- K3Bi (Fm-3m, no. 225), pressure: 2 GPa: PBEsol calculated minimum direct energy gap 0.651 eV
- GeSb2Se4, two-dimensional (2D) nanosheet: r²SCAN+rVV10 (remark: doubtful) valence band maximum below the vacuum level 5.76 eV
- HfN (P63/mmc, no. 194), -1% equibiaxial strain in (0001): PET-OMat-S (machine-learned potential) atomic volume 11.5 Å3/atom [lab value: unstrained HfN (Fm-3m): volume = 11.53 Å³/atom (diffraction)]
- NbSnS4 (P2/m): optB88-vdW DOS within ~0.2 eV of E_F 0.441 states/eV per atom